{"formula": "rhombohedral CdRb2Se2O6", "sg": "R-3m", "case": "S(Se), 1 out of 6", "experiment": "undoped CdRb2Se2O6 (R-3m): band gap = 4.75 eV (powder, UV-vis diffuse reflectance)", "xc": "B3LYP", "calculated max. energy gap near EF [eV]": 5.132, "calculated gap between the highest occupied and lowest unoccupied levels [eV]": 5.132}